Simulation summary

At the PET-OMat-S (machine-learned potential) level, Cu2AlGaO4 in Imm2 shows an atomic volume of 10.8 Å3/atom. At the PBE level, cubic PbTiO3 in Pm-3m (started as Pmmm) shows an atomic volume of 12.5 Å3/atom. In the lab, PbTiO3 (P4mm) shows a volume of 12.62 Å³/atom (298 K, diffraction). According to r2SCAN+D3(BJ), Bi3SbTe6 in Pm (+2.4% uniaxial strain along [100]) has an atomic volume of 34.7 Å3/atom. At the PET-OMat-S (machine-learned potential) level, Ti₂Nb₂VN₅ in I4mm shows an atomic volume of 10.1 Å3/atom. At the PBE level, SnBi in I4̄m2 (+2.4% (100) biaxial strain) shows an atomic volume of 32.5 Å3/atom. According to PET-OMat-S (machine-learned potential), MgCdCuO₃ in Cmcm has an atomic volume of 12.7 Å3/atom. At the r2SCAN level, rock-salt CsF in Fm-3m (+2% biaxial strain in the (001) plane) shows an atomic volume of 28.0 Å3/atom. In the lab, unstrained CsF (Fm-3m) shows a volume of 27.11 Å³/atom (diffraction). At the LAK level, Hf₂InC MAX phase shows an atomic volume of 18.1 Å3/atom. At the PBEsol+D3 level, gamma-CuI in F4̄3m (-2.25% (111) biaxial strain) shows an atomic volume of 25.0 Å3/atom. Experiment gives unstrained CuI (F-43m) a volume of 27.74 Å³/atom (diffraction). At the CHGNet 0.3.0+D3(BJ) (machine-learned potential) level, BaSrTi₂O₆ in P4/mmm (-1.5% (001) biaxial strain) shows an atomic volume of 12.2 Å3/atom. At the PBE level, GaY₂BN₄ in Pm shows an atomic volume of 12.3 Å3/atom. According to PBEsol, PdNi₂ in P6₃/mmc (pressure: 5 GPa) has an atomic volume of 11.9 Å3/atom. At the PBEsol level, LaCrO3 in Pm-3m (remark: not the ground state) shows an atomic volume of 11.4 Å3/atom. In experiments on it, the volume is 11.86 Å³/atom (diffraction). According to LDA, Al₃AsSb₂ in P3m1 (+1.5% (112̄0) biaxial strain) has an atomic volume of 26.9 Å3/atom. At the PBE level, GeTi₃O₈ in Pmmm shows an atomic volume of 10.5 Å3/atom. According to PBE+U, Gd₂RuNi₂B₆ in Cmmm has an atomic volume of 11.1 Å3/atom.